When GaP (P63mc) is measured, the band gap is 2.19 eV (nanostructure, film, 10 K, photoluminescence excitation).
Q: What does DD-RSH-CAM give for hexagonal GaP (ε_[11-20] = +0.8%, uniaxial)?
A: The computed smallest valence-to-conduction band gap at the same k-point is 2.128 eV.

Q: What does HSE06 give for Y$_2$LuAlO$_6$ (R-3, #148) ((10-10) in-plane biaxial strain of +2%)?
A: The computed smallest valence-to-conduction band gap at the same k-point is 5.882 eV.